Pd1 Ti1 (space group No. 123)
functional: r²SCAN+rVV10
density of states within about 0.2 eV of the Fermi level: 1.091 states/eV per atom
mean Fermi velocity: 3.926 10⁵ m/s

Sc2SiS (space group Cmcm), Ge substituting for Si, 1 in 8
functional: r2SCAN meta-GGA
density of states within about 0.4 eV of the Fermi level: 0.480 states/eV per atom

Ba1 Ga2 Pt2 (space group No. 139)
functional: r2SCAN meta-GGA
density of states within about 0.4 eV of the Fermi level: 0.515 states/eV per atom

Ra2AsI (space group R-3m), neutral I interstitial, 28-atom cell
functional: PBEsol+SOC
remark: doubtful: differences from other cells or methods may come from unequal k-meshes, smearings or other settings
largest spin moment on one atom: 0.257 μB

Cu1 Hf1 Ni2 (space group No. 139)
functional: r2SCAN meta-GGA
density of states within about 0.2 eV of the Fermi level: 0.378 states/eV per atom
mean Fermi velocity: 4.881 10⁵ m/s

Nb2 Te3 (space group No. 12)
functional: v2-sregTM
density of states within about 0.2 eV of the Fermi level: 0.615 states/eV per atom

Ba2Pd4AuGe3 (space group P-4m2)
functional: r2SCAN meta-GGA
lattice constant a: 4.508 Å
lattice constant c: 10.51 Å

GaAl4P4As (space group Imm2)
functional: r2SCAN meta-GGA
hole mass (harmonic mean over directions): 0.387 m_e

(010)-oriented Ba1 F4 Ni1 surface (space group No. 36), film thickness 21.6 Å
functional: HSE06 hybrid DFT
ionization energy: 8.16 eV

Ag1 Al1 Te4 Zn2 (space group No. 121)
functional: GW (G0W0@r²SCAN)
calculated widest gap near the Fermi level: 2.040 eV
calculated gap between filled and empty levels: 2.040 eV

(100)-oriented Pd2 Si1 Y1 surface (space group No. 62), film thickness 7.3 Å
functional: HSE06 hybrid DFT
calculated band gap: 0.00 eV

Zr8Pt2InGa5 (space group I4/mmm)
functional: GGA-PBEsol
density of states within about 0.4 eV of the Fermi level: 0.666 states/eV per atom
shear modulus (Hill average): 51.65 GPa
Young's modulus (Hill average): 135.8 GPa
highest zone-centre vibration of the computed cell: 255.8 cm⁻¹
energy of mixing from Zr4PtIn3 and Zr4PtGa3 in the P4/mmm structure: 5.822 meV/atom
Poisson's ratio (Hill average): 0.315

(100)-oriented Ag3 W5 surface (space group No. 71), film thickness 8.3 Å
functional: MS1
density of states within about 0.2 eV of the Fermi level: 0.814 states/eV per atom

Ni1 Pd3 Se8 (space group No. 12), two-dimensional (2D) nanosheet, 1-layer slab
functional: DFT-LDA
calculated band gap: 0.39 eV

(001)-oriented Mg1 Sn1 Zr1 surface (space group No. 129), film thickness 7.8 Å
functional: DFT-LDA
density of states within about 0.2 eV of the Fermi level: 0.968 states/eV per atom

Hg1 La1 Pd1 (space group No. 189)
functional: GGA-PBEsol
energy of formation: -0.75 eV/atom

AgHg2GaS4 (space group I-42m)
functional: MGGAC
calculated widest gap near the Fermi level: 1.059 eV
calculated gap between filled and empty levels: 1.059 eV

Mg3ZnAg2F10 (space group Cm)
functional: GGA-PBEsol
volume: 12.6 Å³/atom

beta-PbO2 (space group No. 136)
functional: optB88-vdW
volume: 15.3 Å³/atom
measured: volume = 13.88 Å³/atom (diffraction)

ordered CoAl1.5Ga0.5 (space group No. 224)
functional: PET-OMat-S (machine-learned potential)
transverse speed of sound in a polycrystal: 2.901 km/s
elastic Debye temperature: 392.2 K

TiMoReS6 (space group Cm)
functional: DFT-LDA
density of states within about 0.2 eV of the Fermi level: 0.202 states/eV per atom

PuCu2Si2 (space group I4/mmm), (100) surface, 7.9 Å film
functional: r2SCAN meta-GGA
remark: not the ground state; doubtful: the cell isn't fully relaxed
calculated band gap: 0.00 eV

(100)-oriented Se3 Sn1 surface (space group No. 11), film thickness 16.8 Å
functional: MS1
ionization energy: 4.65 eV

(10-11)-oriented Ag2 Mg6 Pt1 surface (space group No. 164), film thickness 3.7 Å
functional: GGA-PBEsol
calculated band gap: 0.00 eV

As4 Be1 Si2 Zn1 (space group No. 82)
functional: HSE06 hybrid DFT
volume: 20.2 Å³/atom

Cu1 Se2 Te2 (space group No. 15)
functional: GGA-PBEsol
density of states within about 0.2 eV of the Fermi level: 0.401 states/eV per atom

As1 O4 Pr1 (space group No. 88)
functional: HISS
largest spin moment on one atom: 1.911 μB

La3CrAlS7 (space group P63), neutral S vacancy (site 3 of 3), 24-atom cell
functional: r2SCAN meta-GGA
net spin moment of the cell: 8 μB
largest spin moment on one atom: 3.543 μB

Ga3 Mg2 Pd2, (001) slab, ~12 Å thick, indexed on the ordered crystal's axes
functional: SCAN+rVV10
work function: 4.20 eV

Y4InS2 (space group P21/m)
functional: BEEF-vdW
density of states within about 0.4 eV of the Fermi level: 0.643 states/eV per atom

(100)-oriented Be1 Cd3 Te4 surface (space group No. 121), film thickness 12.5 Å
functional: WC
remark: doubtful: it includes the strain energy of another functional's geometry
surface energy: 0.81 J/m2

(001)-oriented Cr1 Pd4 surface (space group No. 87), film thickness 7.7 Å
functional: r2SCAN meta-GGA
remark: not the ground state
density of states within about 0.2 eV of the Fermi level: 1.065 states/eV per atom
spin polarisation near the Fermi level: 64.04 %
largest spin moment on one atom: 3.779 μB